First-principles data

[HSE06 hybrid DFT] Bi3ScSe6 (space group R-3, #148): computed band gap = 1.76 eV
[PBE0] Ca2Ga6O11 (space group Pnnm, #58): computed band gap = 5.24 eV
[HSEsol] MgCd3S4 (space group P-43m): computed band gap = 2.59 eV
[r2SCAN meta-GGA] PrZnSn (space group P63/mmc) (remark: 4f levels left out): computed band gap = 0.00 eV
[HSE06 hybrid DFT] orthorhombic lanthanum gallate (space group Pnma, #62): computed band gap = 5.45 eV [lab value: band gap 4.4 eV]
[HSE06 hybrid DFT] Ca16Zr9Ta7O41N7 (space group P1, #1): computed band gap = 3.39 eV
[r²SCAN+rVV10] Sc3Ag4Zn2 (space group Cccm, #66): computed band gap = 0.00 eV
[G0W0 with spin-orbit coupling] BaSb2O(BO3)2 (space group P6_3/m, #176): computed band gap = 4.57 eV
[r2SCAN meta-GGA] CeAuAl4Ge2 (space group R-3m, #166): computed band gap = 0.00 eV
[HSE06 hybrid DFT] AgCo4GaSe8 (space group F-43m, #216): computed band gap = 1.03 eV
[r²SCAN+U] Zn2Fe7O12 (space group I4_1/amd, #141): computed band gap = 0.26 eV
[HSE06 hybrid DFT] karrooite (magnesium dititanate) (space group Cmcm, #63): computed band gap = 4.48 eV [lab value: band gap 3.4 eV (pseudobrookite)]
[r2SCAN meta-GGA] Ni2BeSi (space group Fm-3m, #225): computed band gap = 0.00 eV
[r2SCAN meta-GGA] alpha-bismuth tantalate: computed band gap = 3.54 eV [lab value: BiTaO4 (P-1): band gap 3.06 eV (powder, UV-vis diffuse reflectance)]
[r2SCAN meta-GGA] Ta2VC3 (space group C2/m, #12): computed band gap = 0.00 eV
[DD-r²SCANH with spin-orbit coupling] Sr3Sc4O9 (space group R3): computed band gap = 6.07 eV